Simulation summary

crystal	space group	system	experiment	theory	result
hcp argon	-	-	Ar (solid, Fm-3m): electron mass 0.45 m_e (from Wannier series of methyl iodide impurity, impurity absorption spectra)	HSE06+D3	electron effective mass 0.60 m0
Ta4Ir5P5	I-4	-	-	hybrid DFT (HSE06)	D_calc 12.36 g cm⁻³; ⟨d_NN⟩ 2.477 Å; lattice constant a 9.170 Å; lattice parameter c 5.879 Å; mean distance between the P site and its first-shell neighbors 2.733 Å
Ge2Cd2S3Te	Cm	-	-	DFT (r2SCAN)	calculated E_g (direct) 0.808 eV
SrScS2	R-3m	-	-	DFT (PBEsol)	frequency of the lowest Γ-point optical mode (negative values denote imaginary frequencies) 146.9 1/cm
NbRuIr2	P4/mmm	-	-	SCAN	mean atomic volume 14 A^3/atom
Co3AgCu3	I4mm	-	-	v2-sregTM	electronic DOS in a window of about ±0.2 eV centered on the Fermi energy 0.547 states/eV per atom; spin polarization near E_F -49.21 %; maximum local spin moment 1.751 μ_B
RbInP	C2/m	-	-	PET-MAD-S 1.6 (machine-learned potential)	frequency of the lowest Γ-point optical mode (negative values denote imaginary frequencies) 60.47 1/cm
Si	C2/m	+1.2% biaxial strain in the (010) plane	unstrained Si (Fd-3m): volume 20.02 Å³/atom (300 K, diffraction)	DFT (LDA)	mean atomic volume 21 A^3/atom